Computed values

crystal & space group & case & method & remark & result & lab value \\
\hline
Cs2NiF5 & P4/mmm & -3.6% uniaxial strain along [001], other dimensions held & sX-LDA & - & net spin moment 0.0 μ_B/atom & - \\
ordered Zn$_{0.25}$Cd$_{0.75}$S$_{0.25}$Se$_{0.25}$Te$_{0.5}$ & Cm & - & PBEsol & - & atomic volume 28 A^3/atom & - \\
NbVMo & P3m1 & - & r2SCAN+SOC & - & density of states within about 0.2 eV of the Fermi energy 1.060 states/eV per atom; avg. Fermi velocity v$_F$ 4.104 10⁵ m/s & - \\
AgZnInS$_3$ & Cm & at the lattice parameters of AgCdInS$_3$ & r2SCAN & - & avg. NN distance r$_{NN}$ 2.446 Å; average of the 4 shortest interatomic distances from the Zn site 2.418 Å & - \\
ScCu$_2$Ga & P4/mmm & - & HSE12 & - & density of states within about 0.2 eV of the Fermi energy 0.289 states/eV per atom; avg. Fermi velocity v$_F$ 7.033 10⁵ m/s; Hill shear modulus 23.68 GPa; polycrystalline Young's modulus (Hill) 65.47 GPa; elastic constant C$_{11}$ 121.1 GPa; elastic constant C$_{12}$ 64.24 GPa & - \\
LaNiGe$_3$ & I4mm & - & HSE06 & - & calculated energy gap 0.0 eV & - \\
BeCN$_2$ & I$\bar{4}$2d & pressurized to 3 GPa & r2SCAN & - & lowest q = 0 optical phonon frequency ν$_{opt}$ (minus sign if imaginary) 137.0 1/cm; mean κ$_{lat}$ (T = 300 K) 26.64 W/(m K); κ$_L$ perpendicular to c at room temperature 21.01 W/(m K); lattice thermal conductivity in the c direction at room temperature 37.91 W/(m K); directionally averaged lattice thermal conductivity at room temperature without isotope scattering 26.69 W/(m K) & - \\
Li$_2$PbGeS$_4$ & I$\bar{4}$2m & - & r2SCAN & - & calculated E$_g$ (direct) 2.697 eV & - \\
ordered Sc$_{0.25}$In$_{0.75}$N & P$\bar{4}$3m & - & GFN1-xTB (tight binding) & without LO-TO splitting & highest Γ-point phonon frequency 581 1/cm & - \\
Ni$_3$In & P6$_3$/mmc & - & HSE06 & - & net spin moment 0.4 μ_B/atom & - \\
chalcopyrite zinc germanium diphosphide & I$\bar{4}$2d & - & PBEsol on HSE06 bands + SOC & - & basal-plane hole mobility at room temperature 417.0 cm²/(V s); out-of-plane (c-axis) hole mobility at room temperature 514.0 cm²/(V s); mean μ$_p$ within the strained plane at room temperature 417.0 cm²/(V s); hole mobility perpendicular to the strained plane at room temperature 514.0 cm²/(V s) & hole mobility = 20 cm²/(V s) (295 K), hole mobility = 20 cm²/(V s) (1e+11 carriers per cm³, 298 K) \\
ordered Ta$_{0.5}$Nb$_{0.5}$BiO$_5$ & Amm2 & - & r2SCAN & without LO-TO splitting & highest Γ-point phonon frequency 909 1/cm & - \\